* MgScMoO4 (Imma): HSE06 ΔEf -2.56 eV atom⁻¹
* Mg4SnSe5 (Imm2): vdW-DF2 (remark: doubtful: it includes the strain energy of another functional's geometry) ΔEf -1.17 eV atom⁻¹
* PdCu4 (C2/m): r2SCAN+rVV10 ΔEf -0.07 eV atom⁻¹
* ZrTi3Ta4Ge4 (Amm2): r2SCAN ΔEf -0.56 eV atom⁻¹
* Ni2CoCu5Al8 (Amm2): BEEF-vdW (remark: doubtful: it includes the strain energy of another functional's geometry) ΔEf -0.36 eV atom⁻¹
* CrTi2ZrN4 (R3m): BLYP (remark: doubtful: it includes the strain energy of another functional's geometry) ΔEf -1.52 eV atom⁻¹
* HfSnS2Te2 (P2/m), 2D slab, 1-layer slab: rev-vdW-DF2 ΔEf -0.61 eV atom⁻¹
* LaHf2Ir2 (I4/mmm): r2SCAN+SOC ΔEf -0.91 eV atom⁻¹
* Ca4Fe4P4CN3 (I4mm): HSE06 ΔEf -0.50 eV atom⁻¹
* MgCd4O5 (I4/mmm): SevenNet-0 (machine-learned potential) ΔEf -1.33 eV atom⁻¹
* Sr6Te2SeI6 (C2/m): r2SCAN+D3(BJ) ΔEf -2.18 eV atom⁻¹
* Ta2WSi2 (P4/mbm): PBEsol ΔEf -0.48 eV atom⁻¹
* Ta2Co3Ni3Al4 (I4/mmm): r2SCAN ΔEf -0.44 eV atom⁻¹
* Ca2CdAsSb (Cmc21): PBEsol ΔEf -0.88 eV atom⁻¹
* Bi6Sb3AsSe4 (P1): LDA (remark: doubtful: it includes the strain energy of another functional's geometry) ΔEf -0.11 eV atom⁻¹
* HfCoSi (Pnma): HSE06 (remark: doubtful: it includes the strain energy of another functional's geometry) ΔEf -0.69 eV atom⁻¹
* LaScAs2Te2 (Pmn21): LDA (remark: doubtful: it includes the strain energy of another functional's geometry) ΔEf -1.17 eV atom⁻¹
* B2 zirconium cobalt: PBEsol (remark: not the ground state) ΔEf -0.27 eV atom⁻¹ [lab value: formation enthalpy = -71.6 kJ/mol (298 K, direct synthesis calorimetry)]
* HfRhSi (Pnma): r2SCAN ΔEf -1.12 eV atom⁻¹
* VTe2H (R3m), 2D slab, 1-layer slab: LDA (remark: doubtful: it includes the strain energy of another functional's geometry) ΔEf -0.32 eV atom⁻¹
* Ta2CrS6 (C2/m), sheet, 1 layer: rVV10 ΔEf -0.95 eV atom⁻¹
* Cu4Ge (P4/nbm): r2SCAN ΔEf 0.16 eV atom⁻¹
* Sc2GeTe4 (P-1): LDA (remark: doubtful: it includes the strain energy of another functional's geometry) ΔEf -0.85 eV atom⁻¹
* HfZrTi2S4Se4 (C2/m): r2SCAN+D3(BJ) ΔEf -1.52 eV atom⁻¹